Simulation summary

HSE gives BaPbBr4 (space group P-1) a computed bandgap of 3.75 eV.

HSE gives ordered Mg0.5Zn0.5O (space group I4_1/amd) (at 2.5 GPa) a computed bandgap of 3.79 eV. Measurements on Mg0.5Zn0.5O (alloy) find a band gap of 4.5 eV (film).

optB86b-vdW predicts that TiPd2Cd (space group P4/mmm) (using the TiPd2In cell parameters) has a computed bandgap of 0.00 eV.

GGA-PBEsol gives BaCaOSe (space group P63mc) (on the lattice of BaCaOS) a computed bandgap of 3.09 eV.

HSE predicts that Rb2MnCl5Br (space group I4mm) has a computed bandgap of 1.53 eV.

LAK predicts that CoGe2 (space group I4/mcm) has a computed bandgap of 0.00 eV. Measurements on CoGe2 (phase not stated) find a band gap of 0 eV (metallic, no gap).

r²SCAN+D3(BJ)-ATM predicts that CaAg2 (space group Imma) has a computed bandgap of 0.00 eV.

DD-r²SCANH predicts that Cs4SiGeS6 (space group Cm) (at 8 GPa) has a computed bandgap of 4.55 eV.

M06-SX predicts that orthorhombic MgSiN2 (space group Pna21) (+1.6% biaxial strain in the (001) plane, other dimensions held) has a computed bandgap of 5.58 eV. Measurements on unstrained MgSiN2 (Pna21) find a band gap of 5.6 eV (X-ray emission and absorption).

HSE gives WAs2 (space group C2/m) ([010] axis strained uniaxially by +2%) a computed bandgap of 0.00 eV.

HSEsol gives YZn2Al (space group R-3m) a computed bandgap of 0.00 eV.

HSE gives CsNaHgO2 (space group I4mm) a computed bandgap of 3.08 eV.

HSE predicts that GeTe (space group Pmn2_1) has a computed bandgap of 0.90 eV. Measurements on GeTe (amorphous) find an optical gap of 0.5 eV (300 K, photon energy where absorption coefficient is 100 cm-1, optical absorption).

HSE predicts that NbVF6 (space group I4/mmm) (under biaxial strain of +3% in the (001) plane) (remark: doubtful) has a computed bandgap of 2.26 eV.

HISS gives WMoIrCo (space group Pmmm) (-1.2% biaxial strain in the (001) plane) a computed bandgap of 0.00 eV.

r²SCAN50 gives half-Heusler NbIrGe (space group F-43m) ([111] axis strained uniaxially by +1.5%) a computed bandgap of 3.59 eV.

LC-ωPBE predicts that Cd6SnO8 (space group Fm-3m) has a computed bandgap of 6.62 eV.

HSE gives CaAgCuSi2 (space group I-4m2) a computed bandgap of 0.00 eV.

HISS+SOC predicts that Ba2AuP (space group Fm-3m) (+1.5% biaxial strain parallel to (111), zero out-of-plane strain) has a computed bandgap of 1.09 eV.

WC predicts that BeCu2SnTe4 (space group I-42m) has a computed bandgap of 0.00 eV.

GFN1-xTB (tight binding) predicts that Ge6SiC (space group P3m1) has a computed bandgap of 0.00 eV.

MS2 predicts that NbVB4 (space group Pmmm) (1 + 1 superlattice) has a computed bandgap of 0.00 eV.

LDA gives VNb (space group Fd-3m) (using the TaNb cell parameters) a computed bandgap of 0.00 eV.

HSE predicts that Ca6ZrSe8 (space group Fm-3m) has a computed bandgap of 2.54 eV.

mBJ predicts that BaCaPH (space group P6_3mc) has a computed bandgap of 2.56 eV.

PBEsol+SOC gives Mn5Si (space group Cmmm) a computed bandgap of 0.00 eV.

B1WC gives MgCdS2 (space group R3m) (+1% uniaxial strain along [0001], other dimensions held) a computed bandgap of 2.81 eV.

r²SCAN gives Hf2WB2 (space group P4/mbm) (on the lattice of Ta2WB2) a computed bandgap of 0.00 eV.

HISS predicts that AgAuC2N2S2 (space group Pmn2_1) has a computed bandgap of 3.03 eV.

HSE gives Ba3Y4O9 (space group R3) a computed bandgap of 5.13 eV. Experiment gives it a band gap of 5.59 eV (powder, diffuse reflectance).

HSE predicts that ordered Sn0.125Si0.875 (space group I-42m) (at 2 GPa) has a computed bandgap of 0.98 eV.

HISS gives TiRhCu (space group C2/c) a computed bandgap of 0.00 eV.